{"compound": "double perovskite LiLa2NbO6", "system": "(001) biaxial strain, ε = -1.2%", "method": "hybrid DFT (HSE06)", "lattice parameter a [Å]": 5.533, "cell length b [Å]": 5.722, "c [Å]": 9.720, "density [g/cm³]": 6.191, "⟨d_NN⟩ [Å]": 2.070, "min. La–1NN distance [Å]": 2.363, "measured": "LiLa2NbO6 (P21/c): a = 5.616, b = 5.767 Å (293 K, neutron powder diffraction, on the paper's own axes)"}
{"compound": "Au5 Hg2 Mg1", "space_group": "I4/mmm", "method": "DFT (r2SCAN)", "lowest Γ-point phonon frequency excluding acoustic modes (imaginary reported as negative) [cm^-1]": 27.51}